europium lanthanum gallium oxide Eu3La3Ga2O10 (space group Fmm2) by MACE-MPA-0 (machine-learned potential) -> average volume per atom 14 Å3/atom
ordered AlP0.25As0.5Sb0.25 (space group Pmm2) by PET-OMat-S (machine-learned potential) -> average volume per atom 24 Å3/atom
ordered Ge0.5Si0.5C (space group P-6m2), ε_biax = -0.75% in the (0001) plane by r2SCAN+rVV10 -> average volume per atom 15 Å3/atom
ordered Ga0.5Al0.5P (space group Cm), ε_biax = +3% in the (010) plane by GFN1-xTB (tight binding) -> average volume per atom 23 Å3/atom
ordered Hf0.5Ti0.5O2 (space group F-43m) by GGA-PBE -> average volume per atom 27 Å3/atom
cubic perovskite AlLaO3, ε_biax = +1.2% in the (111) plane by GGA-PBEsol -> average volume per atom 11 Å3/atom; vs experimental value: unstrained AlLaO3 (Pm-3m): volume = 11.08 Å³/atom (diffraction)
tetragonal TlSe (space group I4/mcm) by PET-OMat-S (machine-learned potential) -> average volume per atom 30 Å3/atom; vs experimental value: volume = 28.02 Å³/atom (diffraction)
GaBP2 (space group P3m1), +1% biaxial strain in the (0001) plane by GGA-PBEsol -> average volume per atom 16 Å3/atom
Ir2Sb (space group Fm-3m) by MACE-MPA-0 (machine-learned potential) -> average volume per atom 18 Å3/atom
rhombohedral TiBaO3, ε_biax = -1.6% in the (10-10) plane by WC -> average volume per atom 13 Å3/atom; vs experimental value: unstrained TiBaO3 (R3m): volume = 12.85 Å³/atom (diffraction)
potassium bismuth telluride KBiTe2 (space group R-3m), ε_biax = +1.6% in the (0001) plane by SevenNet-l3i5 (machine-learned potential) -> average volume per atom 39 Å3/atom
ordered Sc0.25Ga0.75N (space group Pm-3m), ε_biax = +1.5% in the (110) plane by GGA-PBE -> average volume per atom 11 Å3/atom
RbPb2I5 (space group I4/mcm), at 6 GPa by PET-MAD-S 1.6 (machine-learned potential) -> average volume per atom 33 Å3/atom
GaB5N5P (space group P3m1) by GFN1-xTB (tight binding) -> average volume per atom 10 Å3/atom
SnSi5Ge6 (space group Cm), -2.4% uniaxial strain along [100] by GGA-PBE -> average volume per atom 23 Å3/atom
CuInSn intermetallic (space group I4mm), at 3 GPa by GGA-PBE -> average volume per atom 20 Å3/atom
Co3Pt2Cu3 intermetallic (space group P-4m2) by EAM (force field) -> average volume per atom 12 Å3/atom
ordered In0.5Al0.5Sb (space group R3m), at 8 GPa by GGA-PBEsol -> average volume per atom 28 Å3/atom
ordered Na0.5Li0.5NiO2 (space group Imma) by PBE+U -> average volume per atom 9 Å3/atom
ordered W0.75Mo0.25O3 (space group Pmm2), +3% axial strain in the [001] direction by PET-OMat-S (machine-learned potential) -> average volume per atom 15 Å3/atom
nickel boride NiB (space group P6_3/mmc) by LAK -> average volume per atom 9 Å3/atom; vs experimental value: NiB (Cmcm): volume = 8.02 Å³/atom (diffraction)
ordered Ge0.5Si2.5N4 (space group Pm), ε_biax = -1.6% in the (001) plane by PET-OMat-S (machine-learned potential) -> average volume per atom 11 Å3/atom
HfSnSSe3 (space group P3m1), at 3 GPa by PET-OMat-S+D3(BJ) (machine-learned potential) -> average volume per atom 23 Å3/atom
lead silicide PbSi7 (space group Amm2) by GGA-PBEsol -> average volume per atom 22 Å3/atom